DFT results

With hybrid DFT (HSE06), we obtain for KBiO<sub>2</sub> [C2/c] a theoretical E<sub>g</sub> (direct) of 2.872 eV.
Calculations on the (110) surface of BaSn2O3 [C2/c] (10.0 Å film) with HISS+SOC yield a theoretical E<sub>g</sub> (direct) of 2.041 eV.
With HISS, we obtain for the (11-20) surface plane of RbScS<sub>2</sub> [R-3m] (5.7 Å film) a theoretical E<sub>g</sub> (direct) of 3.138 eV.
Calculations on Sr<sub>2</sub>SiF<sub>8</sub> [C2/m] with WC yield a theoretical E<sub>g</sub> (direct) of 6.785 eV.
With DFT (r2SCAN), we obtain for KNa<sub>2</sub>P [Fm-3m] a theoretical E<sub>g</sub> (direct) of 1.686 eV.
With hybrid DFT (HSE06), we obtain for Na2CN2 [C2/m] a theoretical E<sub>g</sub> (direct) of 4.423 eV.
Calculations on the (010) surface plane of SrInClBr<sub>2</sub> [P2<sub>1</sub>/m] (14.1 Å film) with HSE12+SOC yield a theoretical E<sub>g</sub> (direct) of 4.280 eV.
With HISS+SOC, we obtain for a nanosheet of ScSbSe<sub>2</sub>Te [Cm] (2 layers) a theoretical E<sub>g</sub> (direct) of 0.651 eV.
With PBEsol+D3, we obtain for the (11-20) surface of CsAuF6 [R-3m] (16.1 Å film) a theoretical E<sub>g</sub> (direct) of 1.898 eV.
As measured, bulk PbSe0.5Te0.5 (alloy, Fm-3m) has a band gap of 0.3 eV (300 K, optical gap). With hybrid DFT (HSE06), we obtain for the (110) surface plane of ordered PbSe<sub>0.5</sub>Te<sub>0.5</sub> [P2/m] (11.5 Å film) a theoretical E<sub>g</sub> (direct) of 1.090 eV.
With HSE03, we obtain for the (10-11) surface of SrAs2O6 [P63/mcm] (3.9 Å film) a theoretical E<sub>g</sub> (direct) of 5.151 eV.
Calculations on the (110) surface of GaTaO4 [C2/m] (7.2 Å film) with SCAN yield a theoretical E<sub>g</sub> (direct) of 4.375 eV.
Calculations on the (100) surface plane of In<sub>2</sub>AlAs<sub>2</sub>Sb [I-4m2] (10.8 Å film) with hybrid DFT (HSE06) yield a theoretical E<sub>g</sub> (direct) of 1.204 eV.
Calculations on a nanosheet of MoSSe [R3m] (1 layer) with r2SCAN+D3(BJ) yield a theoretical E<sub>g</sub> (direct) of 1.690 eV.
With r2SCAN-L, we obtain for InSbS<sub>4</sub> [P2/m] a theoretical E<sub>g</sub> (direct) of 0.851 eV.
Calculations on the (11-20) surface plane of BeZn<sub>4</sub>S<sub>3</sub>Te<sub>2</sub> [R3m] (5.9 Å film) with DFT-LDA yield a theoretical E<sub>g</sub> (direct) of 1.689 eV.